DFT results

InAlP2 [P3m1], neutral aluminum on the phosphorus site (next to 4 Al), cell size N_atoms = 32 by PBE+D4 -> theoretical widest gap near the Fermi level 0.439 eV, theoretical gap between filled and empty levels 0.000 eV; vs observed: In0.5Al0.5P (zincblende random alloy, F-43m): smallest direct gap 2.6 eV (film, low-temperature optical absorption)
Al2NP [R3m], neutral N-on-P antisite, 28-atom cell by DFT-HSE06 -> theoretical widest gap near the Fermi level 0.711 eV, theoretical gap between filled and empty levels 0.711 eV